Task: estimate the DFT (PBEsol) result for Cu3TeS3Cl (R3m) (remark: doubtful).
Answer: one-third of the trace of the high-frequency dielectric tensor 10.54 and static refractive index n(0) averaged over directions 3.247

Q: What does WC give for cubic perovskite CoLaO₃ (under 5 GPa) (remark: doubtful)?
A: The maximum spin magnetic moment on a single atom is 1.347 μB.

Q: What does DFT (PBE) give for NbFePb₂O₆ (P4/mmm, tetragonal) (uniaxially strained by +2% along [001]) (remark: not the ground state)?
A: The calculated energy band gap is 0.00 eV.
Measurements on unstrained PbFe0.5Nb0.5O3 (perovskite, Cm) find a band gap of 2.67 eV (ceramic).

Task: estimate the PBE+D3 result for SnMg₂SiN₄ (I4̄, tetragonal) (under biaxial strain of +1% in the (001) plane).
Answer: hole effective mass mh* harmonically averaged over directions 1.030 m₀

Q: What does vdW-DF-C09 give for a 2D slab of WSSe (uniaxial strain εxx = +1%, x ∥ shortest lattice vector)?
A: The CBM effective mass is 0.36 m₀.

Q: What does PBE+D3(BJ) give for rock-salt SrSe (uniaxially strained by -1.2% along [001]) (remark: doubtful)?
A: The CBM effective mass is 0.38 m₀.

Q: What does PET-MAD-S 1.6 (machine-learned potential) give for rock-salt LaSe (Fm3̄m, cubic)?
A: The vL (polycrystal) is 4.357 km/s, the transverse sound velocity vt of the polycrystalline aggregate is 2.279 km/s and the Debye temperature from elastic wave velocities is 248.8 K.
In the lab, it shows a Debye temperature of 231 K (calorimetric, low-temperature specific heat).

Task: estimate the DFT (PBE) result for Co₄Ho₂Mg₁₇ (I4̄2m, tetragonal).
Answer: heat of formation 0.01 eV per atom

Q: What does DFT (LDA) give for HfZrS4 (P-3m1)?
A: The cell volume per atom is 20.9 Å³ per atom.

Q: What does DFT (PBEsol) give for PtZrGe₂Si₂ (C2, monoclinic)?
A: The cell volume per atom is 16.1 Å³ per atom.

Task: estimate the DFT (r2SCAN) result for MnCo (Pm3̄m, cubic).
Answer: calculated energy band gap 0.00 eV

Task: estimate the SevenNet-l3i5 (machine-learned potential) result for Li2NbAsO6 (R3).
Answer: shear modulus (VRH average) 33.72 GPa, E_VRH 88.65 GPa, elastic stiffness c11 206.5 GPa, elastic stiffness c12 98.23 GPa, elastic stiffness c13 20.54 GPa and elastic stiffness c33 102.6 GPa

Task: estimate the SevenNet-l3i5 (machine-learned potential) result for MoHfN₂ (P3̄m1, trigonal) (under biaxial strain of +1.6% in the (112̄0) plane, other dimensions fixed).
Answer: strain energy Es 14.26 meV/atom and average in-plane stress (σxx + σyy)/2 (tensile > 0) 12.28 GPa

Q: What does EAM (force field) give for Al₄Cu₁₅ (P4/mmm, tetragonal) (under biaxial strain of +4.5% in the (001) plane)?
A: The strain energy Es is 15.63 meV/atom and the average in-plane stress (σxx + σyy)/2 (tensile > 0) is 4.380 GPa.

Q: What does DFT (r2SCAN) give for Sn₄Cu (Ccce, orthorhombic)?
A: The cell volume per atom is 24.0 Å³ per atom.

Q: What does DFT (PBE) give for NbZr₂N₃ (Immm, orthorhombic)?
A: The cell volume per atom is 11.7 Å³ per atom.

Q: What does DFT (PBE) give for Zr₃HfSe₈ (C2/m, monoclinic) (+3.6% [100]/[010] shear strain)?
A: The mean nearest-neighbor separation is 2.684 Å, the smallest first-neighbour distance of selenium is 2.643 Å and the maximum first-shell Se–neighbour separation r_max is 3.147 Å.

Task: estimate the DFT (LDA) result for Hg₃Cd₅Te₈ (Pm, monoclinic) (under biaxial strain of -1.5% in the (010) plane).
Answer: maximum first-shell Hg–neighbour separation r_max 2.787 Å and out-of-plane strain ε⊥ for the (010) orientation 1.681 %

Task: estimate the r2SCAN+SOC result for HfN (P-6m2).
Answer: mean density of states in a window of roughly ±0.2 eV centred on EF 0.745 states/eV per atom and average Fermi velocity 3.474 10⁵ m/s

Task: estimate the DFT (r2SCAN) result for a 2D slab of CrWSn₂S₈ (biaxially strained in plane by +3%) (remark: doubtful).
Answer: work function 4.05 eV

Task: estimate the DFT (r2SCAN) result for RuVO₄ (Cmmm, orthorhombic) (ε = +2.4% along [001], all other strain components zero).
Answer: density of states at the Fermi level 0.678 states/eV per atom

Task: estimate the EAM (force field) result for W6CoCu (Pm-3).
Answer: cell volume per atom 15.7 Å³ per atom

Q: What does PET-MAD-S 1.6 (machine-learned potential) give for GaAl₃P₄ (P4̄3m, cubic)?
A: The heat of formation is -0.68 eV per atom.

Task: estimate the hybrid DFT (HSE06) result for Li₅NaAs₂ (P3m1, trigonal).
Answer: calculated energy band gap 1.42 eV

Q: What does DFT (PBEsol) give for TiZrSi₂ (Pmc2₁, orthorhombic) (uniaxially strained by +2% along [100])?
A: The mean density of states in a window of roughly ±0.2 eV centred on EF is 0.278 states/eV per atom.

Q: What does rev-vdW-DF2 give for NiBN₂ (P6̄m2, hexagonal)?
A: The mean density of states in a window of roughly ±0.2 eV centred on EF is 0.432 states/eV per atom.

Task: estimate the DFT (r2SCAN) result for AlPdCuAg (F4̄3m, cubic).
Answer: lowest zone-center optical phonon frequency (negative if imaginary) 134.2 cm^-1

Task: estimate the PET-OMAD-S (machine-learned potential) result for WS₃ (P4/nmm, tetragonal).
Answer: shear modulus (VRH average) 12.33 GPa, E_VRH 31.53 GPa, elastic stiffness c11 87.34 GPa, elastic stiffness c12 58.84 GPa, elastic stiffness c13 8.54 GPa and elastic stiffness c33 10.19 GPa

Task: estimate the DFT (PBEsol) result for TaCu₃Te₃Se (R3m, rhombohedral) (under biaxial strain of +2.4% in the (101̄0) plane) (remark: doubtful).
Answer: out-of-plane strain ε⊥ for the (101̄0) orientation -1.296 %

Task: estimate the DFT (PBEsol) result for PbCsBr₂I (P4/mmm, tetragonal) (under biaxial strain of +0.8% in the (100) plane) (remark: without LO-TO splitting).
Answer: highest phonon wavenumber at q = 0 (without LO–TO splitting) 88 cm^-1

Q: What does DFT (PBEsol) give for V₂ScN₂Br (P6̄m2, hexagonal) (uniaxially strained by +3% along [11̄00])?
A: The a-axis lattice constant is 3.135 Å, the lattice parameter c is 9.230 Å, the mass density is 5.480 g/cm3, the mean nearest-neighbor separation is 2.087 Å, the smallest first-neighbour distance of vanadium is 1.975 Å and the maximum first-shell V–neighbour separation r_max is 2.004 Å.

Q: What does DFT (PBE) give for LaY (P-6m2) (+1.2% biaxial strain in the (0001) plane)?
A: The mean density of states in a window of roughly ±0.2 eV centred on EF is 1.868 states/eV per atom, the average Fermi velocity is 2.705 10⁵ m/s, the strain energy Es is 2.408 meV/atom and the average in-plane stress (σxx + σyy)/2 (tensile > 0) is 0.749 GPa.